GLLB-SC run on ordered CuI0.75Cl0.25 in P-43m, under biaxial strain of -1.5% in the (001) plane, other dimensions fixed finished: calculated smallest direct gap = 2.431 eV
r²SCAN0 run on ZnGa2Se4 in Fd-3m, -4.5% uniaxial strain along [110] finished: calculated smallest direct gap = 2.144 eV; vs measured: unstrained ZnGa2Se4 (defective stannite, I-42m): band gap 2.44 eV (single crystal, 0 K, temperature-dependent optical absorption)
r²SCAN+D3(BJ)-ATM run on CH3N3O2S in P-1 finished: calculated smallest direct gap = 4.641 eV
HSE06 hybrid DFT run on Hf4SnS4Se6 in P3m1 finished: calculated smallest direct gap = 1.746 eV
rVV10 run on CTe2 in R-3m finished: calculated smallest direct gap = 1.005 eV
HSE06 hybrid DFT run on Ag6GeSO8 in I4_1/amd finished: calculated smallest direct gap = 0.794 eV
DFT (PBEsol) run on orthorhombic barium disilicide in Pnma, under biaxial strain of +1.5% in the (010) plane, other dimensions fixed finished: calculated smallest direct gap = 0.792 eV; vs measured: BaSi2 (Pnma): smallest direct gap 1.39 eV (film, 500 nm, 295 K, direct absorption edge from photocurrent spectrum)
DD-RSH-CAM run on C14H8S2 in P2_1/c finished: calculated smallest direct gap = 4.557 eV
HSE06 hybrid DFT run on Mg2Pb3S3Se2 in R-3m finished: calculated smallest direct gap = 1.415 eV, median energy of the optical transitions = 4.218 eV
mBJ run on Hg2Zn5S5Se2 in R3m, +1.6% biaxial strain in the (0001) plane finished: calculated smallest direct gap = 1.880 eV
HSE06 hybrid DFT run on Al5GaP5As in Pmm2, +2.25% shear strain between [001] and [010] finished: calculated smallest direct gap = 2.104 eV, hole mass (harmonic mean over directions) = 0.329 m_e, energy relative to the unstrained cell = 2.133 meV/atom, shear stress = 1.454 GPa
HSE06 hybrid DFT run on PbN3I in P21/m (remark: doubtful: this method may have relaxed the cell to another structure than the given one) finished: calculated smallest direct gap = 3.366 eV
HSE06 hybrid DFT run on ferroelectric lithium tantalate, under +3.38% shear between [0001] and [11-20] finished: calculated smallest direct gap = 5.328 eV, energy relative to the unstrained cell = 3.739 meV/atom, shear stress = 3.363 GPa; vs measured: unstrained LiTaO3 (R3c): smallest direct gap 4.9 eV (298 K)
DD-r²SCANH run on C2H8N6NiS2 in P2_1/c, external pressure of 2 GPa finished: calculated smallest direct gap = 4.697 eV
HSE06@PBE run on potassium lead tribromide (KPbBr3) in Pnma finished: calculated smallest direct gap = 4.229 eV
r²SCAN+D3(BJ) run on Lu2GeBr2 in P-3m1 finished: calculated smallest direct gap = 0.817 eV
r2SCAN meta-GGA run on MgVSbO6 in Cm finished: calculated smallest direct gap = 2.137 eV
r2SCAN meta-GGA run on Cd2Zr3O8 in C2/m, +0.5% equibiaxial strain in (010) finished: calculated smallest direct gap = 3.849 eV
HSE06 hybrid DFT run on KBa2BiO5 in Immm, -1% equibiaxial strain in (010) finished: calculated smallest direct gap = 3.200 eV, energy relative to the unstrained cell = 2.088 meV/atom, mean in-plane stress, positive in tension = -1.807 GPa
HSE06 hybrid DFT run on ordered Cs0.5Rb0.25K0.25CdP in C2/m, -2% equibiaxial strain in (010) finished: calculated smallest direct gap = 1.016 eV
PBE0@PBE run on ordered MoSe0.25Te1.75 in P3m1, under biaxial strain of -3.6% in the (0001) plane, other dimensions fixed finished: calculated smallest direct gap = 1.968 eV
DD-r²SCANH run on alpha-tetrathiafulvalene (C6H4S4) in P21/c finished: calculated smallest direct gap = 3.080 eV
HSE06+D3(BJ) run on gold(III) fluoride (AuF3) in C2/m finished: calculated smallest direct gap = 3.416 eV, median energy of the optical transitions = 8.500 eV
HSE06 hybrid DFT run on gamma-Ba4Ta2O9 in P6_3/m, -2.4% [1-100] uniaxial strain finished: calculated smallest direct gap = 5.564 eV
evGW0@r²SCAN run on MgIn2Se2Te2 in C2, -2.4% equibiaxial strain in (001) finished: calculated smallest direct gap = 2.219 eV
HSE06 hybrid DFT run on ordered W0.25Mo0.75S1.5Se0.5 in Imm2, external pressure of 2 GPa finished: calculated smallest direct gap = 1.550 eV
HSE06 hybrid DFT run on Hf2SnSe6 in C2/m, under +1.8% shear between [010] and [100] finished: calculated smallest direct gap = 1.482 eV
PBEsol+U run on BaMgAg2V2O8 in P-3, +1.6% [0001] uniaxial strain finished: calculated smallest direct gap = 3.062 eV
r²SCAN0 run on orthorhombic copper zinc silicon sulfide, +4.5% [010] uniaxial strain finished: calculated smallest direct gap = 3.717 eV; vs measured: unstrained Cu2ZnSiS4 (wurtz-stannite, Pmn21): smallest direct gap 3.39 eV (single crystal, E perpendicular to c, extrapolated to 0 K, piezoreflectance)
MVS run on S7O6F30 in R-3 finished: calculated smallest direct gap = 3.982 eV
r²SCAN-L run on ordered Sc0.5Ga0.25Al0.25N in I-4 finished: calculated smallest direct gap = 3.058 eV
HLE16 run on BeSe in P63/mmc finished: calculated smallest direct gap = 2.975 eV; vs measured: BeSe (zincblende, F-43m): smallest direct gap 5.5 eV (direct gap at zone centre)